DFT results

1. monoclinic Pb2TeO5 [C2/c, #15]: HSE06 hybrid DFT computed least direct gap 3.65 eV
2. zinc blende gallium monophosphide(320) surface: r2SCAN+rVV10 (remark: may be polar) surface energy 1.38 J/m2 [experiment: GaP (F-43m): surface energy 1.5 J/m² (single crystal, (110) face, indentation bend fracture)]
3. ilmenite-type manganese metastannate: r2SCAN+U, at 300 K with vibrations volume at 300 K with vibrations by r2SCAN+U 12.22 Å³ per atom [experiment: volume 12.02 Å³/atom (diffraction)]
4. trigonal Fe2MgO6 [P-31m, #162]: r2SCAN meta-GGA volume 9.7 Å³/atom